{"compound": "Ba2YbReO6", "space_group": "Fm-3m", "system": "neutral Yb vacancy, 40-atom cell", "method": "rev-vdW-DF2", "density of states within about 0.4 eV of the Fermi level [states/eV per atom]": 0.459}
{"compound": "Au1 Co1 Cu4 Sn6", "space_group": "C2/m, No. 12", "system": "(100)-oriented surface, 6.2 Å thick", "method": "HSE06 hybrid DFT", "density of states within about 0.2 eV of the Fermi level [states/eV per atom]": 0.369}
{"compound": "Mn1 Pd4", "space_group": "I4/m, No. 87", "system": "(001)-oriented surface, 5.9 Å thick", "method": "r2SCAN meta-GGA", "remark": "not the ground state", "density of states within about 0.2 eV of the Fermi level [states/eV per atom]": 0.909, "spin polarisation near the Fermi level [%]": -1.69, "largest spin moment on one atom [μB]": 4.413}
{"compound": "Fe13Ge3", "space_group": "Pm-3m", "system": "Al substituting for Fe (site 2 of 4), 1 in 26", "method": "r2SCAN+rVV10", "substitution energy [eV]": -0.2}
{"compound": "3R-copper(I) gallium oxide", "method": "HSE06 hybrid DFT", "calculated widest gap near the Fermi level [eV]": 2.423, "calculated gap between filled and empty levels [eV]": 2.423, "experiment": "band gap 2.55 eV (powder, optical absorption)"}
{"compound": "Hf2 Ni3 Pt3", "space_group": "P63/mmc, No. 194", "method": "SOGGA", "density of states within about 0.4 eV of the Fermi level [states/eV per atom]": 0.205}
{"compound": "RhPt2Bi4", "space_group": "C2/m", "method": "DFT (PBEsol)", "lowest optical phonon at the zone centre (negative if imaginary) [cm⁻¹]": 43.76}
{"compound": "Pd3 Pt1", "space_group": "P-6m2, No. 187", "system": "Au replacing Pt (Au_Pt), 11.1% Au doping", "method": "DFT (PBEsol)", "density of states within about 0.4 eV of the Fermi level [states/eV per atom]": 1.682}
{"compound": "B1 Li1 Mg1 N2", "space_group": "I-4m2, No. 119", "system": "neutral Mg vacancy (V_Mg), 45-atom simulation cell", "method": "HSEsol", "calculated widest gap near the Fermi level [eV]": 3.129, "calculated gap between filled and empty levels [eV]": 0.000, "net spin moment of the cell [μB]": 2, "largest spin moment on one atom [μB]": 0.169}
{"compound": "ordered CdSe0.375S0.125Te0.5", "space_group": "Pm, No. 6", "method": "MACE-MPA-0 (machine-learned potential)", "formation energy [eV/atom]": -0.5}
{"compound": "As1 Be2 P1 Sr1", "space_group": "I4mm, No. 107", "system": "neutral Be vacancy (V_Be), pure-element reservoirs, 25-atom supercell", "method": "PBEsol+D3(BJ)", "remark": "doubtful: it includes the strain energy of another functional's geometry", "formation energy [eV]": 1.9}
{"compound": "Hf4 Ni1 Sn1", "space_group": "P4/mcc, No. 124", "method": "SevenNet-0 (machine-learned potential)", "lowest optical phonon at the zone centre (negative if imaginary) [cm⁻¹]": 39.68}
{"compound": "Al1 Ga1 In10 P12", "space_group": "Cm, No. 8", "method": "DFT (PBEsol)", "hole mass (harmonic mean over directions) [m_e]": 0.157, "energy of mixing from In5AlP6 and In5GaP6 in the Pm structure [meV/atom]": 0.147}
{"compound": "germanium(IV) selenide (GeSe2)", "space_group": "C2/m, No. 12", "system": "Cl replacing Se (Cl_Se), 1/24 substitution", "method": "HSE06+D3(BJ)", "remark": "doubtful: a missing or small moment may come from starting with too little spin, or none", "calculated widest gap near the Fermi level [eV]": 1.393, "calculated gap between filled and empty levels [eV]": 0.000, "experiment": "undoped GeSe2 (amorphous): optical gap 2.1 eV (298 K)"}
{"compound": "TlInF3", "space_group": "C2/m", "system": "(110) surface, 8.4 Å film", "method": "r2SCAN meta-GGA", "calculated band gap [eV]": 3.1}
{"compound": "Ba2 Cu1 O6 W1", "space_group": "I4/mmm, No. 139", "system": "neutral O vacancy (V_O) (5-fold site), 30-atom simulation cell", "method": "r2SCAN meta-GGA", "mean outward shift of the defect site's first shell of neighbours [Å]": 0.170, "largest shift of a host atom [Å]": 0.291}
{"compound": "Ti3Pd4In2", "space_group": "P-3m1", "system": "(10-10) surface, 7.7 Å film", "method": "DFT-LDA", "density of states within about 0.2 eV of the Fermi level [states/eV per atom]": 0.961, "spin polarisation near the Fermi level [%]": 2.40, "largest spin moment on one atom [μB]": 0.472}
{"compound": "Co3 Ta1", "space_group": "I4/mmm, No. 139", "method": "HISS", "calculated band gap [eV]": 0.0}
{"compound": "Al1 Cl1 H4 Na2 O4", "space_group": "P4/nmm, No. 129", "system": "neutral Cl vacancy (V_Cl), pure-element reservoirs, 48-atom supercell", "method": "HSE06 hybrid DFT", "remark": "doubtful: it includes the strain energy of another functional's geometry", "formation energy [eV]": 4.4}
{"compound": "Al1 Au2 Ba1 Ga1", "space_group": "P4/nmm, No. 129", "system": "(100)-oriented surface, 9.2 Å thick", "method": "OFR2", "work function [eV]": 3.4}
{"compound": "Ag1 Cl6 K2 V1", "space_group": "P-3m1, No. 164", "system": "(10-10)-oriented surface, 17.8 Å thick", "method": "HSE06 hybrid DFT", "ionization energy [eV]": 6.4}
{"compound": "I3 K2 Na1", "space_group": "Immm, No. 71", "system": "(100)-oriented surface, 4.8 Å thick", "method": "HSE06 hybrid DFT", "surface energy [J/m2]": 0.1}
{"compound": "Zr6PdSn2", "space_group": "P31m", "system": "In substituting for Sn, 1 in 6", "method": "HSE06 hybrid DFT", "density of states within about 0.4 eV of the Fermi level [states/eV per atom]": 0.674}
{"compound": "Ge2 Mn1 Zr1", "space_group": "P4/nmm, No. 129", "system": "(100)-oriented surface, 11.2 Å thick", "method": "HISS", "work function [eV]": 4.3}
{"compound": "Ge1 Si2 Sn3", "space_group": "Cm, No. 8", "system": "neutral antisite Sn on the Ge sublattice (Sn_Ge) (next to 1 Si and 3 Sn), 36-atom simulation cell", "method": "r2SCAN meta-GGA", "mean outward shift of the defect site's first shell of neighbours [Å]": 0.132, "largest shift of a host atom [Å]": 0.135}
{"compound": "N1 Zn1 Zr2", "space_group": "Cmcm, No. 63", "method": "r2SCAN+SOC", "volume [Å³/atom]": 16}
{"compound": "Pb1 S1 Sn1 Te1", "space_group": "Cm, No. 8", "method": "HSE06 hybrid DFT", "shortest distance between two atoms [Å]": 2.612}
{"compound": "ordered AlAs0.375Sb0.625", "space_group": "Pm, No. 6", "system": "neutral Al vacancy (V_Al) (site 4 of 6), 64-atom simulation cell", "method": "SCAN", "remark": "doubtful: the moment doesn't fit the electron count, so bands are partly filled on this k-mesh", "net spin moment of the cell [μB]": 0.690, "largest spin moment on one atom [μB]": 0.116}
{"compound": "ordered W0.5Mo0.5S1.5Se0.5", "space_group": "Cm, No. 8", "system": "neutral interstitial Mo (Mo_i), 36-atom simulation cell", "method": "r2SCAN+D3(BJ)", "largest shift of a host atom [Å]": 0.156}
{"compound": "Be2 Pb1 Sb4 Sn1", "space_group": "I-4, No. 82", "method": "r2SCAN+D3(BJ)", "density of states within about 0.4 eV of the Fermi level [states/eV per atom]": 0.096}
{"compound": "CaZnIn4", "space_group": "Cmcm", "method": "SOGGA", "remark": "doubtful", "density of states within about 0.4 eV of the Fermi level [states/eV per atom]": 0.370}
{"compound": "IrCo2Ni", "space_group": "P4/mmm", "system": "Mn substituting for Co, 25% Mn", "method": "HSE06 hybrid DFT", "density of states within about 0.4 eV of the Fermi level [states/eV per atom]": 0.378, "spin polarisation near the Fermi level [%]": -37.59, "net spin moment of the cell [μB]": 14.03, "largest spin moment on one atom [μB]": 4.182}